## 2H-CdI2 (space group P-3m1)
rVV10 results
shear modulus (Hill average): 8.55 GPa
Young's modulus (Hill average): 22.53 GPa
energy relative to the R-3m structure: -0.20 meV/atom
measured: shear modulus 8.51 GPa (CdI2 type, 298 K, Hill average from single-crystal constants, Brillouin scattering)

## cubic Mg3ScAg4 (space group Im-3m)
DFT (PBE) results
volume: 19 Å³/atom

## Ga5AlSb6 (space group Cm)
PET-OMat-S (machine-learned potential) results
remark: without LO-TO splitting
top optical phonon: 304 cm-1

## monoclinic ordered Ga0.5In1.5O3 (space group Pm), uniaxially strained by +3% along [100]
mBJ results
calculated smallest direct gap: 2.942 eV

## monoclinic ordered Zn3Ga0.5Al1.5O6 (space group Cm), uniaxially strained by -2% along [001]
PBE0 results
calculated band gap: 3.9 eV

## orthorhombic ordered Sn0.5Ge0.25Si0.25O2 (space group Cmm2)
rigid-ion Morse (force field) results
remark: without LO-TO splitting
top optical phonon: 943 cm-1

## layered perovskite Sr2RuO4 (space group I4/mmm)
DFT (PBE) results
energy of formation: -2.2 eV/atom

## hexagonal TiC (space group P63/mmc), at 10 GPa
DFT (PBE) results
density of states at the Fermi level: 0.141 states/eV per atom

## monoclinic ordered GeS0.5Se0.5 (space group P21/m)
GW (G0W0@PBE) results
calculated band gap: 1.2 eV
measured: GeS0.5Se0.5 (alloy, Pnma): band gap 1.38 eV (polarised absorption and photoreflectance)

## tetragonal ordered Sr0.5Ca0.5HfO3 (space group P4/mmm)
HSE06@PBE results
calculated smallest direct gap: 5.691 eV

## trigonal YInN2 (space group P3m1)
MACE-MPA-0 (machine-learned potential) results
elastic constant C44: 70.73 GPa
Poisson's ratio (Hill average): 0.265
longitudinal speed of sound in a polycrystal: 6.111 km/s
transverse speed of sound in a polycrystal: 3.453 km/s
elastic Debye temperature: 474.7 K

## tetragonal PbTiO3 (space group P4mm), +0.5% uniaxial strain along [001]
DFT (PBEsol) results
volume: 13 Å³/atom
measured: unstrained PbTiO3 (P4mm): volume 12.63 Å³/atom (diffraction)